Formula; Symmetry; Method; Volume [Å³ per atom]; measured
SrPtSb; P-6m2; PET-MAD-S 1.6 (machine-learned potential); 27; -
ilmenite lithium niobate; -; DFT-PBEsol; 11; volume 11.26 Å³/atom (diffraction)
monoclinic ordered SnGe0.5Si3.5C; Cm; DFT-r2SCAN; 18; -
InVO3; R3c; DFT-PBEsol; 11; -